{"compound": "Ag2Au", "space_group": "No. 164", "method": "HSEsol", "electronic DOS in a window of about ±0.4 eV centered on the Fermi energy [states/eV per atom]": 0.228}
{"compound": "Ag2Zn2InGa", "space_group": "No. 6", "method": "MACE-MPA-0 (machine-learned potential)", "remark": "doubtful: it relaxed to a cell whose proportions differ from the given one's by over 8%", "isotropic shear modulus μ (Hill approximation) [GPa]": 10.29, "Young's modulus E in the Hill approximation [GPa]": 29.20, "VRH Poisson's ratio": 0.419, "longitudinal wave speed cL in a polycrystal [km s⁻¹]": 3.047, "speed of sound (shear waves, polycrystal) [km s⁻¹]": 1.136, "Debye temperature ΘD from the average sound velocity [K]": 145.3}
{"compound": "CaCu2O3", "space_group": "No. 59", "method": "HSE06", "formation energy from the elements [eV per atom]": -1.3}
{"compound": "Ba2OTe", "space_group": "No. 129", "method": "HSE06", "lattice constant a [Å]": 5.059, "lattice parameter c [Å]": 10.04, "mass density [g/cm³]": 5.405, "mean NN distance [Å]": 2.786, "average distance from Ba to the nearest atom [Å]": 2.558, "experiment": "a = 5.034, c = 9.944 Å (200 K, diffraction)"}
{"compound": "CsCl-type RhGa", "method": "PBEsol+DMFT", "maximum dynamically screened moment of a d shell in the paramagnetic state [μB]": 0.053, "maximum short-time (τ = 0) d-shell moment [μB]": 1.172, "QP mass enhancement": 1.086}
{"compound": "In2GaAlAs4", "space_group": "No. 8", "method": "PET-OMAD-S (machine-learned potential)", "formation energy from the elements [eV per atom]": -0.3}
{"compound": "Pb2Mg2Sn2Te3Se3", "space_group": "No. 7", "system": "2 + 2 superlattice", "method": "rMS-RPBEl", "average electron effective mass [mₑ]": 0.26}
{"compound": "A15 V3Si", "space_group": "No. 223", "method": "rVV10", "calculated Eg [eV]": 0.0, "experiment": "band gap = 0 eV (a metal, no gap)"}
{"compound": "CoAgPtNiAl4", "space_group": "No. 47", "system": "1 + 1 superlattice", "method": "PBEsol", "longitudinal wave speed cL in a polycrystal [km s⁻¹]": 5.360, "speed of sound (shear waves, polycrystal) [km s⁻¹]": 2.565, "Debye temperature ΘD from the average sound velocity [K]": 363.0}
{"compound": "A15 Mo3Ir", "method": "PBEsol", "formation energy from the elements [eV per atom]": -0.1}
{"compound": "SnGeS2", "space_group": "No. 26", "system": "1 + 1 superlattice", "method": "r²SCAN+rVV10", "average electron effective mass [mₑ]": 0.35}
{"compound": "PtSiGe", "space_group": "No. 123", "system": "2 + 2 superlattice", "method": "OFR2", "volume [A^3/atom]": 17}
{"compound": "Zr4Mn", "space_group": "I4/m", "method": "r2SCAN", "formation energy from the elements [eV per atom]": 0.1}
{"compound": "CoSe", "system": "sheet, two layers, turned 180°, Se over Co", "method": "rVV10", "WF [eV]": 4.6}
{"compound": "GdTi2Ir2", "space_group": "No. 139", "method": "HSE06", "magnetization M [μB/atom]": 1.7}
{"compound": "W2HfVS8", "space_group": "No. 28", "system": "2 + 2 superlattice", "method": "rev-vdW-DF2", "calculated Eg [eV]": 0.0}